Simulation summary

Crystal, Symmetry, Case, Functional, Remark, Cell volume per atom [A^3/atom], measured
Au2SSnTe3Zn, Cm, -, optB88-vdW, -, 30.6, -
intermetallic V5Mo2, R-3m, -, PET-OMat-S (machine-learned potential), -, 14.1, -
GeSe2Sn2Te, P3m1, -, BEEF-vdW, -, 30.1, -
zirconium cobalt boride (ZrCo3B), Pm-3m, -, PBEsol, -, 11.2, -
AsBa4Br4Cl, Immm, -, HSE06, -, 39.8, -
intermetallic ZnSn2, C2/m, -, PBEsol, -, 22.9, -
intermetallic YLu3Zn2In2, I4mm, -, HSE06, -, 23.7, -
O8P2SrTa, C2/m, -2% biaxial strain in the (001) plane, PET-OMAD-S (machine-learned potential), -, 13.3, -
intermetallic V3Mo2, R-3m, -, AM05, -, 13.8, -
Cl6Rb2Se, Fm-3m, -, PBEsol, -, 27.5, volume = 27.59 Å³/atom (diffraction)
Cu2STe2, C2/m, +1.5% biaxial strain in the (001) plane, HSE06, -, 23.1, -
CoTeO, P4/nmm, -, HSE06, doubtful, 18.8, -
TiZrSnC, P63mc, -, HSE06, -, 16.2, -
magnesium zinc selenide (MgZn3Se4), P-43m, -, LDA, -, 22.4, -
CN2Ta6, P312, -, r²SCAN, -, 13.4, -
Ga5N2P2Sb, R3m, -, PET-OMat-S (machine-learned potential), -, 18.5, -
PbB2SnO6, R-3, +2% uniaxial strain along [0001], r²SCAN, -, 12.2, -
lanthanum indium selenide (LaInSe3), Pnma, -, r²SCAN, -, 26.9, -
sodium thallium cadmium telluride (NaTlCdTe2), C2/m, -, PET-OMAD-S (machine-learned potential), -, 32.1, -
AsClSe, P3m1, -, rVV10, -, 24.6, -
tetragonal BaO2, I4/mmm, +1.5% uniaxial strain along [001], r2SCAN+D3(BJ)-ATM, -, 16.6, unstrained BaO2 (I4/mmm): volume = 16.52 Å³/atom (diffraction)
CsLiCuAgBr4, C2, -, PBE0, -, 34.3, -
Ca2CoNi2, C2/m, -, PBEsol, not the ground state, 17.3, -
intermetallic Ti5Mo, P-3m1, -, HSEsol+SOC, -, 16.1, -
intermetallic CrNi2Pd, P4/mmm, -, vdW-DF-cx, -, 11.9, -
Ni2AgAl3, P4/mmm, -, r²SCAN, -, 13.2, -
Cu3Au-type Ir3V, -, -1.5% uniaxial strain along [001], SevenNet-l3i5 (machine-learned potential), -, 14.1, unstrained Ir3V (Pm-3m): volume = 13.83 Å³/atom (diffraction)
intermetallic GaAlBi2, I-42d, -, PET-MAD-S 1.6 (machine-learned potential), -, 32.3, -
Tl2MgF4, I4/mmm, -, PBEsol, -, 16.1, -
AlGa2InSe3Te, Cm, +1.6% biaxial strain in the (100) plane, rVV10, -, 29.2, -
2H-MoTe2, -, -0.5% uniaxial strain along [0001], LDA, -, 23.6, unstrained MoTe2 (P63/mmc): volume = 24.96 Å³/atom (diffraction)
scandium iridium boride (ScIr3B2), P6/mmm, -, HSE06, -, 12.7, -